DFT results

AgBiTe2 in R3m by r2SCAN+rVV10 → volume 30.8 Å³/atom; vs measured: AgBiTe2 (P-3m1): volume = 29.89 Å³/atom (diffraction)
rhombohedral thulium aluminum sulfide (Tm₃AlS₆) in R-3 by DFT-HSE06 (remark: 4f levels left out) → computed band gap 3.06 eV
tetragonal uranium iron silicide (U₂FeSi) in I4/mcm by DFT-r2SCAN → density 12.58 g/cm³, energy above competing phases 69 meV/atom, cohesive energy 5.27 eV/atom, states at Fermi level 1.22 per eV per atom
tetragonal CePdGa₆ intermetallic in P4/mmm by DFT-PBE → volume 19.1 Å³/atom
tetragonal Cr₃Re₂ intermetallic in I4/mmm by DFT-PBE → shear modulus 131 GPa, Young's modulus 343 GPa
monoclinic copper molybdenum chloride (CuMo₂Cl₇) in P2₁/m by DFT-r2SCAN → net moment 0.00 μB/atom
orthorhombic lithium yttrium fluoride in Cmcm by r2SCAN0 → volume 12.0 Å³/atom; vs measured: LiYF4 (I41/a): volume = 11.93 Å³/atom (diffraction)
tetragonal radium bismuth manganese fluoride (Ra₃BiMnF₅) in P4/nmm by r2SCAN+U → computed least direct gap 1.34 eV
trigonal ordered Rb₀.₅K₁.₅PdC₂ in P3m1 by a learned potential, quasi-harmonic to first order, on a structure that the potential relaxed and DFT didn't → mean linear thermal expansion at 300 K by a learned potential 19.8 10⁻⁶/K, mean Grüneisen parameter at 300 K by a learned potential 1.16, thermal pressure coefficient at 300 K by a learned potential 1.68 MPa/K, thermal expansion along a at 300 K by a learned potential 32.5 10⁻⁶/K, thermal expansion along b at 300 K by a learned potential 32.5 10⁻⁶/K, thermal expansion along c at 300 K by a learned potential -5.5 10⁻⁶/K
orthorhombic Cu1 O1 S1 Sb1 in Pmn2₁ by DFT-HSE06 → energy of formation -0.62 eV/atom
tetragonal potassium palladium rhodium fluoride (KPdRhF₆) in P4mm by DFT-r2SCAN → energy of formation -1.89 eV/atom
Li3Cr2O5 in P1 by r2SCAN+U (remark: the magnetic order is undecided) → largest atomic moment 2.31 μB, magnetisation 0.00 T, lead of parallel spins over the best other order -1 meV per magnetic atom